DFT results

compound & symmetry & theory & remark & computed band gap [eV] & expt. \\
\hline
CdSe$_{2}$O$_{5}$ & C2/c, No. 15 & r2SCAN+rVV10 & - & 3.61 & - \\
La$_{3}$YS$_{6}$ & C2/m, No. 12 & HSE06 & - & 2.71 & - \\
HgGaBS$_{4}$ & I$\bar{4}$, No. 82 & HSE06+D3 & - & 2.64 & - \\
Sc$_{3}$CrO$_{6}$ & R$\bar{3}$, No. 148 & r2SCAN & - & 3.04 & - \\
Pb$_{21}$BiV$_{6}$O$_{28}$(PO$_{4}$)$_{7}$ & R3, No. 146 & r2SCAN+rVV10 & - & 2.18 & - \\
CsAg$_{2}$PaTe$_{2}$S$_{2}$ & C2/m, No. 12 & HSE06 & - & 0.93 & - \\
Na$_{3}$MgAlSnO$_{6}$ & C2, No. 5 & HSE06 & - & 5.27 & - \\
wurtzite MnTe & P6$_{3}$mc, No. 186 & HSE06 & - & 2.89 & MnTe (P63mc): band gap = 2.4 eV (film, UV-Vis absorption) \\
GaGeAsO$_{6}$ & P312, No. 149 & G0W0 with spin-orbit coupling & - & 4.50 & - \\
TlY$_{8}$Mn$_{7}$O$_{24}$ & P$\bar{1}$, No. 2 & r2SCAN+U & - & 0.56 & - \\
SrIrAs & P213 & HSE06 & - & 0.00 & - \\
Mg3Hf2Ta2N8 & C2/m & HSE06 & - & 1.30 & - \\
RbDyTe$_{2}$ & R$\bar{3}$m, No. 166 & HSE06 & 4f levels left out & 1.94 & - \\
α-V$_{2}$O$_{5}$ & Pmmn, No. 59 & DD-RSH-CAM & - & 4.61 & band gap = 2.3 eV \\
Ru2 Si2 Tb1 & I4/mmm, No. 139 & r2SCAN & 4f levels left out & 0.00 & - \\
GdFe$_{15}$InSi$_{15}$O$_{48}$ & P1, No. 1 & r2SCAN+U & - & 2.39 & - \\
Bi$_{4}$Ti$_{3}$O$_{12}$ & I$\bar{4}$3d, No. 220 & r2SCANh & - & 4.98 & Bi4Ti3O12 (phase not stated): band gap = 3.1 eV \\
KInTe$_{2}$ & I4/mcm, No. 140 & DD-r2SCANH with spin-orbit coupling & - & 1.91 & - \\
Ba$_{15}$Lu$_{15}$ScIr$_{4}$O$_{45}$ & P1, No. 1 & HSE06 & - & 3.11 & - \\
HfSnO$_{4}$ & Cmmm, No. 65 & HSE06 & - & 4.12 & - \\
chalcopyrite CuGaSe2 & I-42d & DD-r2SCANH with spin-orbit coupling & - & 1.20 & band gap = 1.63 eV (chalcopyrite, 298 K, one of two listed values) \\
MgAl$_{2}$Te$_{4}$ & Pna2$_{1}$, No. 33 & HSE06 & - & 2.48 & - \\
Ag$_{2}$Te$_{4}$O$_{11}$ & Pmmn, No. 59 & r2SCAN & - & 1.15 & - \\
ZnAlAsS & Cc, No. 9 & HSE06 & - & 2.79 & - \\